DFT results

Task: estimate the DFT-r2SCAN result for In3CdMgCu3Si4S16 (Pc, No. 7).
Answer: incompressibility 39 GPa

Task: estimate the DFT-r2SCAN result for Zr2AsTe2 (R-3m).
Answer: incompressibility 32 GPa

Task: estimate the r2SCAN+rVV10 result for CdCu2SiS4 (P-1, No. 2).
Answer: incompressibility 44 GPa

Q: What does r2SCAN+U give for CePO4 (P6222, No. 180)?
A: The incompressibility is 101 GPa.
Measurements on CePO4 (P21/c) find a bulk modulus of 121 GPa (polycrystal).

Q: What does r2SCAN+rVV10 give for Al2MgSiSb4 (I-4, No. 82)?
A: The incompressibility is 53 GPa.

Task: estimate the DFT-r2SCAN result for ThY6CaC10 (Pm, No. 6).
Answer: incompressibility 99 GPa

Task: estimate the r2SCAN+rVV10 result for NbSnO4 (Cmmm, No. 65).
Answer: incompressibility 225 GPa

Q: What does DFT-r2SCAN give for Mg7Ti10N18 (C2)?
A: The incompressibility is 203 GPa.

Task: estimate the DFT-r2SCAN result for Sr2Si3O8 (P21/c, No. 14).
Answer: incompressibility 66 GPa

Q: What does DFT-r2SCAN give for Zr16Hf4O37S (P1, No. 1)?
A: The incompressibility is 166 GPa.

Q: What does r2SCAN+U give for KFeSi3O8 (P-1)?
A: The incompressibility is 56 GPa.

Task: estimate the DFT-r2SCAN result for chalcopyrite MgGeP2.
Answer: incompressibility 71 GPa

Q: What does DFT-PBEsol give for In16Ni16Pr6CaNa (C2/m, No. 12)?
A: The incompressibility is 82 GPa.

Q: What does r2SCAN+rVV10 give for U2V2O17Se2 (P-1, No. 2)?
A: The incompressibility is 27 GPa.

Task: estimate the DFT-r2SCAN result for CoTcThSi2 (Cccm, No. 66).
Answer: incompressibility 155 GPa

Q: What does r2SCAN+U give for CuLiO2 (P-1, No. 2)?
A: The incompressibility is 88 GPa.

Task: estimate the r2SCAN+rVV10 result for MgCd3TeS3 (P3m1).
Answer: incompressibility 55 GPa

Task: estimate the r2SCAN+rVV10 result for InAc5As4 (Cmcm, No. 63).
Answer: incompressibility 60 GPa

Task: estimate the r2SCAN+rVV10 result for Sr3AgAsTe2 (P63/mmc).
Answer: incompressibility 45 GPa

Q: What does r2SCAN+rVV10 give for Bi8Rh5 (C2/m, No. 12)?
A: The incompressibility is 84 GPa.

Task: estimate the r2SCAN+rVV10 result for RbCsC2O4 (Pmc21, No. 26).
Answer: incompressibility 33 GPa

Q: What does DFT-r2SCAN give for Hf2Sc20Ba4Cs2Ge6N17 (I4/mmm, No. 139)?
A: The incompressibility is 54 GPa.

Q: What does r2SCAN+rVV10 give for BeBa5B2N6 (I4/mmm, No. 139)?
A: The incompressibility is 74 GPa.

Task: estimate the r2SCAN+rVV10 result for WTa2SiTe6 (Pnma, No. 62).
Answer: incompressibility 41 GPa